Rb2NaAlF6 (Fm-3m), lattice fixed to that of K2NaAlF6
functional: DFT-PBE
remark: doubtful
hole effective mass (harmonic mean over directions): 4.277 m0

ordered Hf0.25Zr0.75O2 (C222)
functional: DFT (r2SCAN)
remark: doubtful
hole effective mass (harmonic mean over directions): 1.173 m0

ordered Mg2Sn0.5Si0.5O4 (P3m1)
functional: DFT (r2SCAN)
hole effective mass (harmonic mean over directions): 3.628 m0

SrPbTi2O6 (I-42m), biaxially strained by +1% in the (001) plane, cell otherwise fixed
functional: DFT-PBE
remark: doubtful
hole effective mass (harmonic mean over directions): 1.692 m0

Al4TeSeS2 (P3m1), +3% uniaxial strain along [11-20], other dimensions held
functional: PBE+D3(BJ)
hole effective mass (harmonic mean over directions): 0.306 m0
E_strain: 5.748 meV per atom
axial stress under uniaxial loading (tensile positive): 2.611 GPa

In3Ga4AlP8 (Pm)
functional: r2SCAN+rVV10
hole effective mass (harmonic mean over directions): 0.233 m0

ordered Mg0.4Zn0.6O (C2/m), +1.5% shear, axes [010] and [100]
functional: DFT-PBE
remark: doubtful
hole effective mass (harmonic mean over directions): 1.095 m0

zinc germanium nitride (R-3m)
functional: SCAN
hole effective mass (harmonic mean over directions): 0.630 m0

WMo3S3Te5 (Pm), -0.8% biaxial strain in the (001) plane
functional: rev-vdW-DF2
hole effective mass (harmonic mean over directions): 2.371 m0
E_strain: 1.805 meV per atom
mean biaxial stress (tension positive): -1.483 GPa

zinc metastannate (C2/m)
functional: LAK
remark: doubtful
hole effective mass (harmonic mean over directions): 2.857 m0

ordered W0.5Mo0.5Se2, two-dimensional (2D) nanosheet, +2% in-plane biaxial strain
functional: DFT-PBEsol
hole effective mass (harmonic mean over directions): 0.502 m0
E_strain: 10.87 meV per atom
mean in-plane 2D stress (positive = tensile): 2.685 N/m

ordered In0.375Ga0.5Al0.125Te (P3m1)
functional: r2SCAN+D3(BJ)
hole effective mass (harmonic mean over directions): 0.203 m0

CdHg2Te3 (C2), -0.75% axial strain in the [100] direction
functional: PBE+D4
hole effective mass (harmonic mean over directions): 0.530 m0

CaZn3O4 (Amm2), -2% (010) biaxial strain
functional: mBJ
hole effective mass (harmonic mean over directions): 1.226 m0

PbCaTi2O6 (P4/mmm)
functional: DFT-PBEsol
hole effective mass (harmonic mean over directions): 0.470 m0

2H-tungsten diselenide
functional: rev-vdW-DF2
hole effective mass (harmonic mean over directions): 0.899 m0
measured: WSe2 (1H monolayer, P63/mmc): hole mass = 0.4 m_e (monolayer, doped, scanning SET compressibility)

ordered Ge1.5Si1.5N4 (Imm2), +2.25% [100] uniaxial strain, lateral dimensions fixed
functional: PBE+D3(BJ)
remark: doubtful
hole effective mass (harmonic mean over directions): 0.787 m0

Ga2AlB2N5 (Imm2)
functional: DFT (LDA)
remark: doubtful
hole effective mass (harmonic mean over directions): 0.823 m0

ordered Hg0.125Cd0.875S0.75Se0.25 (Cm)
functional: DFT-PBE
hole effective mass (harmonic mean over directions): 0.231 m0

beta-silicon nitride, +2% (11-20) biaxial strain
functional: DFT-PBEsol
hole effective mass (harmonic mean over directions): 0.992 m0
mean biaxial stress (tension positive): 8.970 GPa

InGaSSe (P-6m2)
functional: PBE+D3
hole effective mass (harmonic mean over directions): 0.256 m0

ordered Ge0.125Si0.875C (Pm), lattice fixed to that of SnSi7C8
functional: DFT (r2SCAN)
hole effective mass (harmonic mean over directions): 0.607 m0

lead(II) oxide, two-dimensional (2D) nanosheet
functional: DFT (r2SCAN)
hole effective mass (harmonic mean over directions): 1.795 m0

ordered AlSb0.75As0.25 (P-43m)
functional: PBE+SOC
hole effective mass (harmonic mean over directions): 0.150 m0